Calculated properties

In the lab, unstrained AgGaS2 (I-42d) shows a band gap of 2.7 eV (77 K, photoluminescence excitation). At the PBEsol level, AgGaS2 in R-3m (under +0.75% shear between [11-20] and [1-100]) shows a computed smallest direct gap of 1.247 eV.
At the MEAM (force field) level, CoPd5 in Cmmm (remark: without LO-TO splitting) shows a top optical phonon of 246 cm⁻¹.
At the HISS level, MoRu3Ni2 in Amm2 (-1% axial strain in the [100] direction) shows a computed band gap of 0.00 eV.
According to PET-OMat-S (machine-learned potential), MgNbRh2 in Fm-3m has a bulk modulus of 175 GPa.
At the vdW-DF-cx level, In5BP2As4 in P4mm (remark: doubtful) shows a density of states within about 0.4 eV of the Fermi level of 0.400 states/eV per atom.
At the bond-order (force field) level, wurtzite GaAs (under biaxial strain of +1.5% in the (11-20) plane) shows an energy relative to the unstrained cell of 4.591 meV/atom and a mean in-plane stress, positive in tension of 2.127 GPa.
According to r²SCAN, InSb in P63/mmc (constrained to the InAs lattice) has a density of states within about 0.2 eV of the Fermi level of 0.328 states/eV per atom and a mean Fermi velocity of 9.849 10⁵ m/s.
According to rMS-RPBEl, Ga2AlN2As in Imm2 (remark: doubtful: it includes the strain energy of another functional's geometry) has an energy of formation of -0.24 eV per atom.
Experimentally, ZnS (phase not stated) has a density of 4100 kg/m³ (Ag-activated scintillator). At the HSE06 level, ZnS in I4/m shows a density of 3.406 g/cm³, a mean distance to the nearest neighbour of 2.300 Å, a lattice constant a of 9.919 Å, a lattice constant c of 3.863 Å and a mean distance from the S site to its 4 nearest neighbours of 2.361 Å.
At the PET-OMAD-S (machine-learned potential) level, La3Hg2Sn4 in C2/m (remark: without LO-TO splitting) shows a top optical phonon of 161 cm⁻¹.
In experiments on S (orthorhombic, Fddd) at ambient pressure, the band gap is 2.6 eV. According to LDA, S in P-1 (under 1 GPa pressure) has a computed band gap of 1.70 eV.
According to mTASK, C14H16Cl2N2O6 in P-1 (under 4 GPa pressure) has a computed band gap of 1.98 eV.